Formula; Symmetry; Method; Static k value; lab value
pyrite iron disulphide; Pa-3, no. 205; PBE; 27.1; static permittivity 26.31 (infrared reflectivity oscillator fit)
zinc-blende indium(III) phosphide; -; r²SCAN+rVV10; 12.5; static permittivity 12.56 (neither constant stress nor constant strain)
perovskite potassium magnesium trifluoride; Pm-3m, no. 221; HSEsol; 6.5; static permittivity 5.39 (single crystal, infrared reflectivity at room temperature)
normal spinel magnesium aluminum oxide; -; r²SCAN; 7.9; static permittivity 8.6 (spinel, ceramic, plasma-sprayed free-standing coating, at 10 kHz)
rock-salt silver(I) bromide; Fm-3m, no. 225; PBE; 17.2; static permittivity 12.2 (rock salt)
orthorhombic MgTe2O5; Pbcn, no. 60; RPBE; 15.4; static permittivity 10.5 (ceramic, at 5.3 GHz)
cubic Sc2O3; Ia-3; r²SCAN+D3; 15.2; static permittivity 14
scheelite-type lead(II) tungstate; I41/a, no. 88; r²SCAN+D4; 23.9; static permittivity 21.4 (ceramic, microwave frequency)
monoclinic Li2SO4·H2O; P21, no. 4; revPBE+D3; 5.2; static permittivity 10.3 (298 K, component eps22)
corundum-type Mg4Ta2O9; -; r²SCAN+rVV10; 11.7; static permittivity 11.5 (corundum-type, ceramic, at microwave frequencies)
beryl (Be3Al2Si6O18); -; RPBE; 5.7; static permittivity 6.31 (beryl, at about 100 Hz, electrostatic force method)
double perovskite Ba2CoWO6; -; PBE+U; 28.1; Ba(Co0.5W0.5)O3 (alloy, Fm-3m): static permittivity 19 (ceramic, at microwave frequency)
B3 aluminium antimonide; -; revPBE+D3; 12.4; static permittivity 11 (zincblende)
rock-salt rubidium bromide; -; HSE06+D3; 4.6; static permittivity 4.7 (NaCl type)
antifluorite dimagnesium germanide; Fm-3m, no. 225; r²SCAN+D3; 18.9; static permittivity 21.7
hexagonal perovskite Ba5Ta4O15; -; r²SCAN0; 34.9; static permittivity 28 (ceramic, at 5.55 GHz)
cubic boron monoarsenide; -; r²SCAN+rVV10; 9.4; -
Ca2AlTaO6; P21/c; r²SCAN0; 20.1; Ca(Al0.5Ta0.5)O3 (alloy, perovskite, P21/c): static permittivity 20 (ceramic, microwave frequency)
cubic sodium bromate; P213, no. 198; r²SCANh; 5.7; static permittivity 5.7 (298 K, at 1 kHz, constant stress)
orthorhombic yttrium monoaluminate; -; PBE0; 16.6; static permittivity 16 (298 K)
wurtzite zinc(II) oxide; P63mc, no. 186; r²SCAN+rVV10; 8.9; static permittivity 9 (300 K, bulk)
monoclinic Sr2InNbO6; P21/c, no. 14; PBE; 29.4; Sr2InNbO6 (phase not stated): static permittivity 26 (ceramic, microwave frequency)
orthorhombic magnesium metaniobate; Pbcn, no. 60; B3LYP; 22.7; static permittivity 21.4 (ceramic, at microwave frequency)
orthorhombic BiMg2VO6; Pnma, no. 62; PBEsol; 13.4; -